DFT results

* Al2AsBi [P3m1]: DFT-PBE (remark: without LO-TO splitting) ω_max(Γ) 339 1/cm
* tetragonal tin monoxide, (001) biaxial strain, ε = +1.2%: PBE+D3(BJ) perpendicular strain ε⊥ along the (001) normal -0.809 %
* MgTiO3 (magnesium titanate) [R-3c], at 6 gigapascals: rigid-ion Morse (force field) atomic volume 10.0 Å³ per atom; vs experiment: MgTiO3 (R-3) at ambient pressure: volume = 10.25 Å³/atom (diffraction)
* CsNaH2 [R-3m]: PET-OMat-S (machine-learned potential) (remark: without LO-TO splitting) ω_max(Γ) 756 1/cm
* FeIrPt2 [Fm-3m]: WC magnetic moment per atom 0.78 μ_B/atom
* Li2TaNbO6 [C2], +2% biaxial strain in the (100) plane: DFT-r2SCAN calculated smallest valence-to-conduction band gap at the same k-point 4.377 eV
* CsCr2O6 [Fd-3m]: DFT-PBE calculated density 4.617 g/cm^3, mean nearest-neighbour distance 1.979 Å, unit-cell edge length a 9.857 Å, average Cr-site bond length (6 nearest neighbors) 1.837 Å
* Hf2Ni [I4/mcm]: PET-OMat-S (machine-learned potential) ΔEf -0.33 eV atom⁻¹
* cubic cesium lead bromide: PBE+D3 calculated smallest valence-to-conduction band gap at the same k-point 1.685 eV
* CsAu [Pm-3m]: optB88-vdW hole effective mass (harmonic mean over directions) 0.167 m0
* Ru4SnSi3 [R3]: DFT-PBE ΔEf -0.37 eV atom⁻¹
* AlTaO4 [I-4m2], -3% biaxial strain in the (001) plane, other dimensions held: GW (G0W0 from PBE) calculated smallest valence-to-conduction band gap at the same k-point 4.121 eV
* Pb2HfSnO6 [Pmm2], (010) biaxial strain, ε = -2%: DFT-r2SCAN atomic volume 13.6 Å³ per atom
* Pb7S4Se3 [R-3m]: DFT-PBEsol ΔEf -0.55 eV atom⁻¹
* TaNb2N3 [Amm2], uniaxial strain ∥ [100]: -1.5%: DFT-PBEsol atomic volume 10.5 Å³ per atom
* L1₁-ordered PtCu: DFT-PBE DOS within ~0.2 eV of EF 0.432 states/eV per atom, average Fermi velocity 7.294 10⁵ m/s
* Be2ZnF6 [C222], (001) biaxial strain, ε = +1.6%: HSE06@PBE calculated smallest valence-to-conduction band gap at the same k-point 8.439 eV
* α-cristobalite SiO2 [P41212]: MACE-MPA-0 (machine-learned potential) atomic volume 15.5 Å³ per atom; vs experiment: volume = 14.27 Å³/atom (diffraction)
* Cd3SSeTe [P3m1], constrained to the Hg3SSeTe lattice: DFT-HSE06 calculated smallest valence-to-conduction band gap at the same k-point 0.791 eV
* ErAgOS [I-4m2]: DFT-PBE (remark: doubtful) DOS within ~0.2 eV of EF 0.914 states/eV per atom, spin polarisation near the Fermi level -84.34 %
* TaNbW2 [P2/m], -2% biaxial strain in the (001) plane: DFT-PBE DOS within ~0.2 eV of EF 0.639 states/eV per atom
* Mg2TlAl [F-43m]: MS2 ΔEf 0.11 eV atom⁻¹
* Zr2FeSe2S2 [Cm], (001) biaxial strain, ε = -0.5%: DFT (LDA) calculated VBM–CBM gap 0.00 eV
* InAlSb2 [R3m], sheared by +4.5% between the [1-100] and [0001] axes: DFT-r2SCAN (remark: without LO-TO splitting) ω_max(Γ) 311 1/cm
* Fe2PdNiB2 [Fmm2], on the lattice of Fe2CoNiB2: DFT-PBE DOS within ~0.2 eV of EF 0.715 states/eV per atom, spin polarisation near the Fermi level -17.36 %, maximum site-projected spin moment 1.819 μB
* OsRuAs4 [P2/m]: DFT-PBE (remark: without LO-TO splitting) ω_max(Γ) 302 1/cm
* PbCdSSe [P3m1], -1% uniaxial strain along [11-20]: PET-MAD-S 1.6 (machine-learned potential) atomic volume 24.8 Å³ per atom
* WNbS2Se2 [P3m1]: PBE+D3(BJ) calculated density 7.176 g/cm^3, mean nearest-neighbour distance 2.478 Å, unit-cell edge length a 3.286 Å, lattice constant c 12.34 Å, average Nb-site bond length (6 nearest neighbors) 2.514 Å
* GaNbO4 (gallium niobate) [Cmmm], (001) biaxial strain, ε = +0.5%: HSE06@PBE calculated VBM–CBM gap 3.46 eV
* Eu2Pd5Sn4 [Cmce]: PBE+U ΔEf -0.65 eV atom⁻¹
* NaV4Fe3O12 [R-3]: PBE+U maximum site-projected spin moment 3.710 μB
* VSn2S6, 2D form, strained +2% along both in-plane axes: DFT-PBEsol (remark: doubtful) vacuum work function 5.98 eV